Simulation summary

* Cd3SSe2(11-20) (P-3m1), 3.9 Å film: DFT-PBEsol ionization energy 5.24 eV
* MoAl5 intermetallic (P6322), lead replacing aluminum (site 1 of 3), 1 in 30: DFT (r2SCAN) DOS within ~0.4 eV of EF 0.197 states/eV per atom
* rock-salt hafnium carbide(001) (Fm-3m), 4.6 Å film: DFT-PBE (remark: doubtful: it includes the strain energy of another functional's geometry) specific surface energy 1.88 J/m2 [experimental value: HfC (phase not stated): mean surface energy 1.825 J/m² (1773 K, multiphase equilibrium)]
* In2WO6 (P42/mnm), (001) surface, 14.5 Å film: DFT (r2SCAN) specific surface energy 1.40 J/m2
* titanium molybdenum nitride (TiMoN2) (P-6): PET-OMat-S (machine-learned potential) C44 141.2 GPa
* rhombohedral potassium niobate, strontium replacing potassium, 1 in 7: DFT-PBEsol calculated largest gap near EF 1.670 eV, calculated highest occupied to lowest unoccupied eigenvalue gap 0.000 eV
* MnFeCo2 intermetallic (Imm2), (010) face, 6.0 Å film: DFT-PBEsol (remark: doubtful) DOS within ~0.2 eV of EF 1.046 states/eV per atom
* Al2AsSb(11-20) (R3m), 12.6 Å film: SCAN (remark: doubtful: it includes the strain energy of another functional's geometry) specific surface energy 0.69 J/m2
* tantalum niobium nitride (TaNb4N5) (P-6m2), titanium replacing tantalum, 1 in 4: DFT-PBEsol DOS within ~0.4 eV of EF 0.214 states/eV per atom
* NbMoS4 (C2/m): PBE+D3(BJ) cell volume per atom 17.9 Å³ per atom
* S3Se2Zn5(11-20) (R3m), 7.9 Å film: Stillinger-Weber (force field) specific surface energy 1.07 J/m2
* tantalum niobium vanadium nitride (Ta2NbVN4) (Cm): DFT (LDA) DOS within ~0.4 eV of EF 0.128 states/eV per atom
* Al2Cu intermetallic (P-3m1), (0001) face, 6.2 Å film: DFT (LDA) (remark: doubtful: it includes the strain energy of another functional's geometry) specific surface energy 1.41 J/m2
* rubidium manganese antimonide (RbMnSb) (P4/nmm), vanadium replacing manganese, under -1.5% of biaxial strain in the (001) plane (on the ordered crystal's own axes), 1 in 8: BLYP calculated highest occupied to lowest unoccupied eigenvalue gap 0.000 eV
* CoSbS (Pbca), (001) surface, 11.5 Å film: DFT-PBEsol calculated Eg 0.00 eV [experimental value: bulk CoSbS (Pbca): band gap 0.62 eV (single crystal, 10 K, absorption edge in optical conductivity)]
* CoCu2 intermetallic (I4/mmm): DFT-PBE DOS within ~0.2 eV of EF 0.819 states/eV per atom, average electron speed at the Fermi level 3.549 10⁵ m/s, spin polarisation near the Fermi level -62.15 %, maximum local spin moment 1.649 μB